First-principles data

GFN1-xTB (tight binding) predicts that Zr2TiSSe5 [Cm] (at 4 GPa) (remark: doubtful: it relaxed to a cell whose proportions differ from the given one's by over 8%) has a cell volume per atom of 20 Å^3/atom. MEAM (force field) gives MnFeNi2 [No. 47] a cell volume per atom of 12 Å^3/atom. DFT-r2SCAN gives MgSnZn2O4 [No. 12] a cell volume per atom of 12 Å^3/atom. MACE-MPA-0 (machine-learned potential) predicts that Hf2CoPtSi4 [Pm] (+3% biaxial strain in the (001) plane) (remark: doubtful: it relaxed to a cell whose proportions differ from the given one's by over 8%) has a cell volume per atom of 16 Å^3/atom. PET-OMAD-S (machine-learned potential) gives Ga5N4Sb [No. 119] a cell volume per atom of 14 Å^3/atom. When unstrained GaAs (F-43m) is measured, the volume is 22.59 Å³/atom (diffraction). DFT (LDA) gives zinc-blende GaAs [F-43m] (-1% biaxial strain in the (001) plane) a cell volume per atom of 22 Å^3/atom. DFT-PBE predicts that Al3P2As [No. 156] (uniaxially strained by +0.5% along [0001]) has a cell volume per atom of 22 Å^3/atom. DFT-PBEsol predicts that K3Ag3Bi2 [No. 187] has a cell volume per atom of 30 Å^3/atom.